Within optB88-vdW, W3MoS8 [Imm2] (-2% uniaxial strain along [100]) is found to have a volume of 18.1 Å³/atom.

Ga₂AlSb₃ [P3m1] was studied in PET-MAD-S 1.6 (machine-learned potential) (remark: without LO-TO splitting), where its top optical phonon equals 329 cm-1.

ZrTa₂C₃ [C2/m] (C2/m order with 50% unlike pairs) was studied in PET-MAD-S 1.6 (machine-learned potential), where its energy of formation equals -0.85 eV/atom.

Within PET-OMAD-S+D3(BJ) (machine-learned potential), HfZrS2Se2 [P-3m1] (+1% biaxial strain in the (0001) plane) is found to have an energy relative to the unstrained cell of 1.752 meV/atom and a mean in-plane stress, positive in tension of 1.317 GPa.

Within rigid-ion Morse (force field), BaCaTi₂O₆ [I4̄2m] (remark: doubtful) is found to have a lowest optical phonon at the zone centre (negative if imaginary) of 45.55 cm⁻¹.

Within LDA, InAl₂AsSb₂ [I4̄m2] is found to have a mean electron mass of 0.05 m_e.

LiAsF₄ [Cmmm] (at 8 GPa) was studied in PBEsol, where its lattice constant a equals 6.349 Å, its lattice constant b equals 6.424 Å, its lattice constant c equals 3.193 Å, its density equals 4.026 g/cm³, its mean distance to the nearest neighbour equals 1.914 Å and its mean distance from the Li site to its 6 nearest neighbours equals 1.966 Å.

CoNi2Cu2 [R3m] was studied in MACE-MPA-0 (machine-learned potential), where its lowest optical phonon at the zone centre (negative if imaginary) equals 75.18 cm⁻¹.

Ga3AlSb4 [Pmm2] (+1.5% uniaxial strain along [010]) was studied in mBJ, where its mean electron mass equals 0.15 m_e.

Within PBE+D3(BJ), Ga₂SiTe [P3m1] is found to have a lowest optical phonon at the zone centre (negative if imaginary) of 42.13 cm⁻¹.

Within PW91, cubic NaTaO3 [Pm-3m] is found to have a volume of 12.6 Å³/atom. Experimentally, it has a volume of 12.15 Å³/atom (diffraction).

Within PBE+U, LiCr₂F₇ [C2/c] is found to have a lattice constant a of 17.52 Å, a lattice constant b of 4.881 Å, a lattice constant c of 5.476 Å and a β of the conventional cell of 91.20 °.